Computed values

[TASK] Al4SiC4 (P63mc), +1.5% biaxial strain in the (0001) plane: calculated smallest direct gap = 2.466 eV [measured: unstrained Al4SiC4 (hexagonal wurtzite-type Al4SiC4, P63mc): smallest direct gap 3.2 eV (phase modulated spectroscopic ellipsometry)]
[GGA-PBEsol] LaRhSiN (P4/nmm): elastic tensor component C33 = 317.1 GPa, elastic tensor component C44 = 76.14 GPa, Poisson's ratio ν_H in the Hill approximation = 0.294, longitudinal sound speed in the polycrystalline material = 5.996 km/s, isotropic aggregate V_S = 3.241 km/s, Debye temperature derived from elastic moduli = 426.6 K
[r²SCAN] Zn2PN3 (Cmc21), +2% uniaxial strain along [100]: distance from P to its farthest first-shell neighbor = 1.721 Å, average Poisson strain = -0.507 %
[r2SCAN+rVV10] ZrPt2S5Se (Cm) (remark: doubtful): conduction-band effective mass = 0.69 m0